Simulation summary

* enargite-type copper thiophosphate: HSE06 hybrid DFT calculated energy gap 2.2 eV
* CoPd3Ni2 (C2/m): DFT-LDA calculated energy gap 0.0 eV
* antimony arsenide (SbAs) (R3m): HSEsol calculated energy gap 0.0 eV [experimental value: band gap = 0 eV (metallic, no gap)]
* lanthanum diantimonide (LaSb2) (Cmce), (110)-oriented surface, t_film = 9.0 Å: GGA-PBE calculated energy gap 0.0 eV [experimental value: bulk LaSb2 (Cmce): band gap = 0 eV (a metal, no gap)]
* beta-mercury sulfide (F-43m): HSE06 hybrid DFT calculated energy gap 0.4 eV [experimental value: HgS (F-43m): optical gap = 0.54 eV (film, absorption edge from transmission and reflection)]
* NiTi2, (111) surface slab, ~10 Å thick: GGA-PBE calculated energy gap 0.0 eV
* Bi3SbSeTe5 (Cm), (010)-oriented surface, t_film = 6.5 Å: DFT-LDA (remark: doubtful: the cells may differ in a second way, such as a distortion that only some of them made, so their differences needn't come from the stated change) calculated energy gap 0.3 eV
* AlVC2 (P3m1), (11-20) surface, 6.8 Å film: rev-vdW-DF2 calculated energy gap 0.3 eV
* Si2GeO6 (C2): PW91 calculated energy gap 4.8 eV
* CaC2-type LuC2 (I4/mmm), (100) surface, 5.3 Å film: r2SCAN meta-GGA calculated energy gap 0.0 eV [experimental value: bulk LuC2 (I4/mmm): band gap = 0 eV (a metal, no gap)]
* GeSb2Se2Te2 (R3m), sheet, 1 layer: DFT-LDA calculated energy gap 0.3 eV
* AgGaSbCl (R3m), (11-20)-oriented surface, t_film = 8.7 Å: rSCAN calculated energy gap 1.7 eV